DFT results

Formula & Symmetry & System & measured & Method & Calculated smallest valence-to-conduction band gap at the same k-point [eV] \\
\hline
Sn$_3$Sr$_2$BaO$_9$ & P4/mmm & biaxially strained by +3% in the (001) plane & - & HSE06@PBE & 3.035 \\
Ga4TeSe2S & P3m1 & - & - & HSE06@PBE & 0.959 \\
cubic Mg$_2$Ge & - & - & smallest direct gap 1.64 eV & DFT-HSE06 & 1.824 \\
Zn$_2$MgO$_3$ & P3m1 & (0001)-plane biaxial strain: +2.25%, cell clamped out of plane & Zn2MgO3 (alloy, P63mc): band gap 3.99 eV (film, optical transmission) & PBE0@PBE & 3.512 \\